{"formula": "Ba3DyRuIrO9", "sg": "P63mc", "xc": "r2SCAN", "B0 [GPa]": 129}
{"formula": "Y2SiSe", "sg": "Cmcm", "xc": "r2SCAN", "V/N [Å³/atom]": 22.9}
{"formula": "RuTeSe", "sg": "P213", "xc": "r2SCAN", "crystal density [g cm⁻³]": 8.51, "decomposition energy (negative if stable) [meV/atom]": 16, "crystal binding energy relative to isolated atoms [eV per atom]": 4.14}
{"formula": "B2 MgAg", "sg": "Pm-3m", "xc": "PBEsol", "intrinsic resistivity at 300 K [μΩ·cm]": 3.7, "measured": "resistivity 4.873 μΩ cm"}
{"formula": "Sr3CaO4", "sg": "Pm-3m", "xc": "Boltzmann equation in r²SCAN", "average phonon linewidth-to-frequency ratio at room temperature from the Boltzmann transport equation with r2SCAN [%]": 22.40}
{"formula": "LiMn2P3O10", "sg": "P21/m", "xc": "r²SCAN+U", "B0 [GPa]": 99}
{"formula": "Cu2BeGeTe4", "sg": "I-4", "xc": "r²SCAN+rVV10", "remark": "without spin-orbit coupling", "calculated energy band gap [eV]": 0.17}
{"formula": "chalcopyrite MgSiAs2", "sg": "I-42d", "xc": "AMSET without the carriers' screening of phonons (r²SCAN's bands fitted to HSE06's, with spin-orbit coupling)", "AMSET electron drift mobility at T = 600 K [cm² V⁻¹ s⁻¹]": 113, "(S²σ)_max (n-type, T = 600 K, AMSET) [μW/(cm K²)]": 22.1, "S (AMSET, ne = 10¹⁹ cm⁻³, T = 600 K) [μV K⁻¹]": -265, "maximum figure of merit zT under electron doping at 600 K using an assumed lattice thermal conductivity": 0.48, "AMSET electron mobility along the second-best axis at 600 K [cm² V⁻¹ s⁻¹]": 116, "1/τ_POP (electrons, pure crystal, 600 K) [per ps]": 40.3}
{"formula": "CaRuSi2", "sg": "P21/m", "xc": "r2SCAN", "lowest principal resistivity ρ_min at room temperature (phonon scattering only) [μΩ·cm]": 22.20}
{"formula": "barium magnesium tungstate", "sg": "Fm-3m", "xc": "a learned potential, Reuss's bound at 300 K, on a structure that the potential relaxed and DFT didn't", "MLIP-predicted bulk modulus (Reuss average) at room temperature [GPa]": 134.0, "measured": "bulk modulus 137 GPa (powder, high-pressure equation of state)"}
{"formula": "LiLa2NbO6", "sg": "P21/c", "xc": "HSEsol", "calculated smallest valence-to-conduction band separation at the same k-point [eV]": 5.20, "bandgap calculated with spin–orbit coupling (SOC) [eV]": 5.14, "crystal density [g cm⁻³]": 6.28, "decomposition energy (negative if stable) [meV/atom]": 2}
{"formula": "SnTe3", "sg": "P21/m", "case": "(101) surface plane", "xc": "r²SCAN+rVV10", "γ_surf [J/m2]": 0.28}